Simulation summary

Formula & Space group & System & Functional & Remark & Result & lab value \\
\hline
Cd$_3$SSe$_2$ & P$\bar{3}$m1 & (10$\bar{1}$0)-oriented surface, slab thickness = 13.6 Å & optB88-vdW & doubtful: it includes the strain energy of another functional's geometry & γ$_{surf}$ 0.77 J m-2 & - \\
defect chalcopyrite HgGa2Se4 & I-4 & - & GGA-PBE & - & calculated widest DOS gap near the Fermi level E$_F$ 1.148 eV; calculated E$_{LUMO}$ − E$_{HOMO}$ 1.148 eV & band gap 1.95 eV \\
ordered CdSe$_{0.625}$Te$_{0.375}$ & Cm & S at the Se position (SSe) (site 1 of 5), site fraction 1/10 & MACE-MPA-0+D3(BJ) (machine-learned potential) & - & energy of substitution -0.12 eV & - \\
SnPb$_2$Se$_3$ & P$\bar{3}$m1 & (11$\bar{2}$0)-oriented surface, slab thickness = 4.3 Å & LDA & - & IP 4.86 eV & - \\